{"compound": "Rb2Se", "space_group": "P63/mmc", "system": "at 0.5 GPa", "method": "WC", "CBM effective mass [m_e]": 0.23}
{"compound": "rhombohedral Li₁₆Nb₂N₈O", "space_group": "R3̄", "method": "HSE06@PBE", "calculated band gap [eV]": 4.58}
{"compound": "rhombohedral Zr₂W₂C₃", "space_group": "R3m", "system": "+1% biaxial strain in the (0001) plane", "method": "PBEsol", "calculated band gap [eV]": 0.00}
{"compound": "hexagonal NaBe₃FeF₉", "space_group": "P6̄c2", "method": "r2SCAN", "calculated Eg sampled on the k-grid (possibly larger than the full-zone gap, set to 0 when less than 0.1 eV) [eV]": 1.07}
{"compound": "tetragonal La₂TiNiO₆", "space_group": "P4/mmm", "method": "r2SCAN", "density of states N(E) averaged over approximately EF ± 0.2 eV [states/eV per atom]": 0.058, "spin polarization ratio near the Fermi energy [%]": 43.12}
{"compound": "rhombohedral Zr₅Al₂C₃", "space_group": "R3̄m", "method": "SevenNet-l3i5 (machine-learned potential)", "Voigt–Reuss–Hill shear modulus [GPa]": 73.25, "VRH Young's modulus [GPa]": 184.9, "single-crystal elastic constant C11 [GPa]": 237.3, "single-crystal elastic constant C12 [GPa]": 86.11, "single-crystal elastic constant C13 [GPa]": 81.04, "single-crystal elastic constant C33 [GPa]": 198.3}
{"compound": "Hf2Ag", "space_group": "I4/mmm", "method": "PBEsol", "volume per atom [A^3/atom]": 19.8}
{"compound": "trigonal CdCuO₂", "space_group": "P3m1", "method": "LDA", "density of states N(E) averaged over approximately EF ± 0.2 eV [states/eV per atom]": 0.724, "mean carrier speed at the Fermi energy [10⁵ m/s]": 1.923}
{"compound": "tetragonal ordered In₀.₅Sc₀.₅N", "space_group": "P4̄m2", "system": "+1% biaxial strain in the (001) plane", "method": "PBEsol", "volume per atom [A^3/atom]": 14.9}
{"compound": "SrCaBr4", "space_group": "P4/nmm", "method": "r²SCAN+rVV10", "directional harmonic mean hole mass ⟨1/mh*⟩⁻¹ [m_e]": 1.399}
{"compound": "tetragonal AgAlTe₂ (silver aluminum telluride)", "space_group": "I4̄2d", "system": "+1.5% uniaxial strain along [100]", "method": "HSE06", "calculated band gap [eV]": 2.09, "experimental value": "unstrained AgAlTe2 (I-42d): band gap 2.27 eV"}
{"compound": "Al4PAs2Sb", "space_group": "Pmm2", "system": "+1% biaxial strain in the (001) plane", "method": "PBEsol", "directional harmonic mean hole mass ⟨1/mh*⟩⁻¹ [m_e]": 0.362, "E_strain [meV per atom]": 1.454, "mean in-plane stress σ∥ (positive = tensile) [GPa]": 0.997}
{"compound": "tetragonal SnCuO₂", "space_group": "P4mm", "system": "on the lattice of SnCdO2", "method": "LDA", "remark": "doubtful", "density of states N(E) averaged over approximately EF ± 0.2 eV [states/eV per atom]": 0.522}
{"compound": "trigonal ordered Cd₀.₅Hg₀.₅S₀.₅Se₀.₅", "space_group": "P3m1", "system": "+0.75% uniaxial strain along [11-20]", "method": "LDA", "E_strain [meV per atom]": 0.171, "uniaxial tensile stress (negative in compression) [GPa]": 0.298}
{"compound": "2H-Si₀.₅Ge₀.₅", "method": "vdW-DF-cx", "remark": "without LO-TO splitting", "top zone-centre optical mode [cm^-1]": 403, "experimental value": "Si0.5Ge0.5 (diamond-type random alloy, Fd-3m): highest zone-centre phonon 490 cm⁻¹ (film, 300 K, Raman scattering)"}
{"compound": "ZrNbN2", "space_group": "P4/mmm", "system": "-4.5% biaxial strain in the (001) plane, other dimensions held", "method": "PBEsol", "⟨dNN⟩ [Å]": 2.128, "minimum first-shell distance around Nb [Å]": 2.128, "largest Nb–ligand distance in the first coordination shell [Å]": 2.227}
{"compound": "cubic CaTiO₃ (calcium titanate)", "space_group": "Pm3̄m", "system": "on the lattice of PbTiO3", "method": "HSEsol", "calculated band gap [eV]": 3.19, "experimental value": "unstrained CaTiO3 (perovskite, Pnma): band gap 3.5 eV (approximate)"}
{"compound": "TiTa2Nb3N6", "space_group": "Cm", "method": "PET-MAD-S 1.6 (machine-learned potential)", "K0 [GPa]": 263}
{"compound": "tetragonal Fe₂CoPd₅", "space_group": "P4/mmm", "system": "+0.75% biaxial strain in the (100) plane", "method": "PET-OMat-S (machine-learned potential)", "E_strain [meV per atom]": 1.460, "mean in-plane stress σ∥ (positive = tensile) [GPa]": 2.192}
{"compound": "orthorhombic ordered ZrNCl₀.₅Br₀.₅", "space_group": "Pmm2", "method": "PBE+D3(BJ)", "mass per unit volume [g/cm³]": 4.404, "⟨dNN⟩ [Å]": 2.321, "unit cell dimension a [Å]": 3.565, "b-axis length [Å]": 4.117, "c-axis lattice parameter [Å]": 8.371, "avg. NN distance at the Zr site (4 neighbors) [Å]": 2.143}
{"compound": "rhombohedral Y₃ScO₆", "space_group": "R3", "method": "HSE06", "calculated band gap [eV]": 6.21}
{"compound": "cubic CoSi (cobalt monosilicide)", "space_group": "Fm3̄m", "method": "WC", "remark": "doubtful: it includes the strain energy of another functional's geometry", "energy per atom referenced to the P213 structure [meV per atom]": 732.1}
{"compound": "zincblende gallium antimonide", "space_group": "F4̄3m", "system": "+2% biaxial strain in the (001) plane", "method": "LDA", "volume per atom [A^3/atom]": 28.7}
{"compound": "orthorhombic TiNiGeSi", "space_group": "Pmn2₁", "method": "revPBE", "formation energy from the elements [eV atom⁻¹]": -0.35}
{"compound": "Cd5SeTe4", "space_group": "R3m", "method": "PBEsol", "unit cell dimension a [Å]": 4.538, "c-axis lattice parameter [Å]": 55.49, "mass per unit volume [g/cm³]": 5.798, "⟨dNN⟩ [Å]": 2.757}
{"compound": "trigonal SnSi₂Ge₃", "space_group": "P3m1", "method": "GFN1-xTB (tight binding)", "volume per atom [A^3/atom]": 24.6}
{"compound": "Ag2InScO4", "space_group": "P-3m1", "method": "PBE", "remark": "doubtful", "directional harmonic mean hole mass ⟨1/mh*⟩⁻¹ [m_e]": 0.715}
{"compound": "NZP-type CaTi₄P₆O₂₄", "system": "+2.25% uniaxial strain along [0001]", "method": "PBEsol", "volume per atom [A^3/atom]": 13.0}
{"compound": "tetragonal NaPb", "space_group": "P4/mmm", "method": "PBE", "density of states N(E) averaged over approximately EF ± 0.2 eV [states/eV per atom]": 0.493, "mean carrier speed at the Fermi energy [10⁵ m/s]": 10.08, "Voigt–Reuss–Hill shear modulus [GPa]": 11.60, "VRH Young's modulus [GPa]": 29.57, "single-crystal elastic constant C11 [GPa]": 44.82, "single-crystal elastic constant C12 [GPa]": 9.36}
{"compound": "monoclinic PbSnSTe", "space_group": "C2/m", "method": "PBEsol", "remark": "doubtful: the gap is so narrow that the bands may be crossed or inverted", "calculated band gap [eV]": 0.05}
{"compound": "rhombohedral Ga₇P₅As₂", "space_group": "R3m", "system": "-1.5% biaxial strain in the (10-10) plane", "method": "SevenNet-0 (machine-learned potential)", "volume per atom [A^3/atom]": 21.2}
{"compound": "monoclinic ordered LaTa₀.₅Nb₀.₅O₄", "space_group": "C2", "method": "r2SCAN", "volume per atom [A^3/atom]": 13.8}